Calculated properties

Q: What does DFT (PBE) give for HgTe (F-43m)?
A: The cell volume per atom is 36.7 Å3/atom.
Measurements on HgTe (F-43m) find a volume of 33.85 Å³/atom (diffraction).

Q: What does HSEsol give for Ga2SeS (P-6m2) (at p = 3 GPa)?
A: The calculated direct gap Eg,dir is 2.031 eV.

Task: estimate the non-SCC DFTB (tight binding) result for rock-salt SiC (Fm-3m).
Answer: relative energy vs. the R3m polymorph 896.7 meV/atom

Task: estimate the MACE-MPA-0 (machine-learned potential) result for Cd4SeTe3 (P3m1) (ε_biax = +1% in the (0001) plane).
Answer: wavenumber of the lowest-lying optical phonon at the Brillouin zone centre (negative if imaginary) 23.35 cm-1

Q: What does PET-OMAD-S (machine-learned potential) give for ReWV2Zr2 (C2/m)?
A: The wavenumber of the lowest-lying optical phonon at the Brillouin zone centre (negative if imaginary) is 134.6 cm-1.

Q: What does PET-OMAD-S+D3(BJ) (machine-learned potential) give for SeO2 (selenium dioxide) (Pmc21) (ε_biax = -1% in the (001) plane)?
A: The cell volume per atom is 13.4 Å3/atom.
As measured, unstrained SeO2 (P42/mbc) has a volume of 14.75 Å³/atom (286 K, diffraction).

Q: What does PBE+U give for Ni2MoO6 (P42/mnm)?
A: The magnetic moment per atom is 0.22 μB/atom.

Q: What does PW91 give for Nb5TiN6 (R32) (remark: doubtful: it includes the strain energy of another functional's geometry)?
A: The formation energy from the elements is -1.46 eV atom⁻¹.

Task: estimate the PET-MAD-S 1.6 (machine-learned potential) result for Sc2BN3 (P4/mmm).
Answer: wavenumber of the lowest-lying optical phonon at the Brillouin zone centre (negative if imaginary) -687.5 cm-1

Task: estimate the PET-OMat-S (machine-learned potential) result for Al3Ga3N5As (Cm).
Answer: cell volume per atom 12.8 Å3/atom

Q: What does RPBE+D3 give for AlInSb2 (P-4m2)?
A: The calculated direct gap Eg,dir is 0.466 eV.

Task: estimate the MACE-MPA-0 (machine-learned potential) result for Hf2ZrTiO8 (C222).
Answer: cell volume per atom 13.8 Å3/atom

Q: What does DFT (PBE) give for VAlCs4P4 (I222)?
A: The formation energy from the elements is -0.65 eV atom⁻¹.

Q: What does rVV10 give for HgPbSe2 (P3m1) (remark: doubtful: the gap is so narrow that the bands may be inverted)?
A: The electron effective mass m* is 0.12 m_e.

Task: estimate the MACE-MPA-0 (machine-learned potential) result for CsCl-type rubidium fluoride.
Answer: bulk modulus B0 36 GPa
Experimentally, RbF (rocksalt, Fm-3m) has a bulk modulus of 26.2 GPa (293 K).

Q: What does DFT-LDA give for AlIn5As6 (P3m1) (biaxially strained by -2.25% in the (0001) plane, cell otherwise fixed)?
A: The average distance from each atom to its closest neighbor is 2.529 angstrom, the minimum distance from In to its nearest neighbors is 2.559 angstrom and the maximum distance from In to its first-shell neighbors is 2.598 angstrom.

Q: What does r2SCAN meta-GGA give for B1 lead selenide?
A: The Poisson's ratio (Voigt–Reuss–Hill average) is 0.260, the longitudinal sound speed in the polycrystalline material is 3.363 km s⁻¹, the S-wave velocity of the polycrystalline material is 1.915 km s⁻¹ and the θD from elastic constants is 205.2 K.
When it is measured, the Poisson's ratio is 0.27 (polycrystal, PECS sintered), the longitudinal speed of sound is 3200 m/s, or 3.2 km/s (300 K, ultrasonic pulse-echo), the transverse speed of sound is 1750 m/s (300 K, ultrasonic pulse-echo) and the Debye temperature is 138 K (200 K, calorimetric).

Q: What does DFT (PBE) give for WZrN2 (P-6m2) (at p = 7.5 GPa)?
A: The cell volume per atom is 10.8 Å3/atom.

Task: estimate the DFT-LDA result for Pd3Y (Pm-3m) (in the YAl3 lattice).
Answer: density of states within about 0.2 eV of the Fermi energy 0.524 states/eV per atom and average vF 4.294 10⁵ m/s

Task: estimate the DFT (PBE) result for alpha-cadmium sulphate (Pmn21).
Answer: formation energy from the elements -1.35 eV atom⁻¹
In the lab, it shows a formation enthalpy of -933.2 kJ/mol, or -1.612 eV/atom (powder, standard thermochemical table).

Q: What does DFT (PBE) give for cubic STO (at p = 6 GPa)?
A: The electron effective mass m* is 0.55 m_e.
In experiments on SrTiO3 (Pm-3m), the electron mass is 1.5 mₑ (a cyclotron mass, at a low temperature, by quantum oscillations, on electron-doped single crystals).

Q: What does PBE+D3 give for Au3Cu3Sn2 (Pmm2) (remark: doubtful: it includes the strain energy of another functional's geometry)?
A: The formation energy from the elements is -0.06 eV atom⁻¹.

Task: estimate the SevenNet-0 (machine-learned potential) result for Al4CdMgO8 (F-43m) (ε_biax = +1.5% in the (001) plane).
Answer: strain energy per atom 2.422 meV/atom and avg. in-plane stress (+ = tension) 2.506 GPa

Task: estimate the PET-OMat-S+D3(BJ) (machine-learned potential) result for TeSe (P3221) (biaxially strained by +1.6% in the (0001) plane, cell otherwise fixed).
Answer: strain energy per atom 2.621 meV/atom and avg. in-plane stress (+ = tension) 0.908 GPa

Q: What does SevenNet-l3i5 (machine-learned potential) give for Ga4P3N (Cm) (+2.4% biaxial strain in the (010) plane)?
A: The strain energy per atom is 9.220 meV/atom and the avg. in-plane stress (+ = tension) is 3.270 GPa.

Q: What does DFT (PBE) give for a sheet of GeSb2Te4 (GST124) (+2% uniaxial strain along the shortest lattice vector)?
A: The average distance from each atom to its closest neighbor is 2.979 angstrom, the height difference Δz between the highest and lowest atoms is 11.06 angstrom, the minimum distance from Ge to its nearest neighbors is 2.824 angstrom, the maximum distance from Ge to its first-shell neighbors is 2.853 angstrom and the resulting in-plane strain in the transverse direction is -0.502 %.

Task: estimate the DFT (PBE) result for MoWSe2Te2 (Imm2) (+1% uniaxial strain parallel to [001]).
Answer: direction-averaged hole mass mh (harmonic mean) 1.103 m_e

Q: What does PBEsol+D3(BJ) give for Sb2Te3 (antimony(III) telluride) (R-3m)?
A: The wavenumber of the lowest-lying optical phonon at the Brillouin zone centre (negative if imaginary) is 59.12 cm-1.

Task: estimate the DFT (PBE) result for CuGaSSe (Cc) (-2.4% biaxial strain in the (100) plane).
Answer: electron effective mass m* 0.08 m_e

Q: What does DFT (PBE) give for PbCdSSe (R3m)?
A: The direction-averaged hole mass mh (harmonic mean) is 0.459 m_e.

Task: estimate the PET-OMat-S (machine-learned potential) result for Cu2HgSiSe4 (I-4) (remark: without LO-TO splitting).
Answer: maximum zone-center phonon frequency (no LO-TO splitting) 355 cm-1

Task: estimate the r2SCAN meta-GGA result for Fe6LuKO8 (R-3).
Answer: maximum local spin moment 3.620 μ_B